Computed values

VGe in P213 | r2SCAN | volume 14.2 Å³ per atom
Nb3MoSi2Ge2 in Pmm2, #25 | PBEsol | volume 15.9 Å³ per atom
In2Ga3P4As in Imm2, #44 | PET-OMat-S+D3(BJ) (machine-learned potential) | volume 22.7 Å³ per atom
γ-PbGe4O9 | r²SCAN+rVV10 | volume 12.6 Å³ per atom; vs experiment: volume = 12.59 Å³/atom (diffraction)
Zn4SeSPo2 in I-4 | PET-MAD-S 1.6 (machine-learned potential) | volume 25.8 Å³ per atom
HfAu2Mg in P4/mmm, #123 | SevenNet-l3i5 (machine-learned potential) | volume 19.0 Å³ per atom
CaHg3F8 in Pm-3m, #221 | r2SCAN | volume 14.2 Å³ per atom
HP-Bi2O3 in P31c, #159, +0.8% biaxial strain parallel to (0001) | HSE06 | volume 16.6 Å³ per atom; vs experiment: unstrained Bi2O3 (P-421c): volume = 16.88 Å³/atom (diffraction)
AuGaSe2 in P42/m, #84, +1% biaxial strain parallel to (110) | HSE06 | volume 34.4 Å³ per atom
AlBN2 in P-4m2, #115, +2% biaxial strain parallel to (001) | rSCAN | volume 8.2 Å³ per atom
Hg2Zn3SeTe4 in R3m, #160 | PBEsol | volume 29.4 Å³ per atom
YScInN3 in P3m1, #156, -2% biaxial strain parallel to (0001) | PBEsol | volume 12.3 Å³ per atom
Mn3CuN in P-4m2, #115 | r2SCAN | volume 12.1 Å³ per atom
Mn4GaAl in Cmmm, #65 | r2SCAN | volume 11.3 Å³ per atom
Rb2LiIrCl6 in I4/m, #87 | PBEsol | volume 23.6 Å³ per atom
ScGe in Cmcm, #63 | PBEsol | volume 18.6 Å³ per atom
PbSiO3 in Pm-3m, #221, -1.5% biaxial strain parallel to (001) | PBEsol | volume 10.1 Å³ per atom; vs experiment: unstrained PbSiO3 (P2/c): volume = 14.93 Å³/atom (diffraction)
Ag2CuZn in P4mm, #99 | PET-MAD-S 1.6 (machine-learned potential) | volume 15.0 Å³ per atom
HgMg3Se3Te in P3m1, #156, -2.4% biaxial strain parallel to (11-20) | PBEsol | volume 27.7 Å³ per atom
tetragonal CHN in I4mm, at 6 GPa | PET-OMAD-S+D3(BJ) (machine-learned potential) | volume 9.0 Å³ per atom
ScRhFeCd in F-43m, #216 | PBEsol | volume 15.6 Å³ per atom
HfPbO4 in I-4m2 | r2SCAN | volume 15.0 Å³ per atom
LaO2 in C2/m | r2SCAN | volume 15.5 Å³ per atom
GeSb2Se2Te2 in R-3m, #166, +2% biaxial strain parallel to (10-10) | HSE06 | volume 27.6 Å³ per atom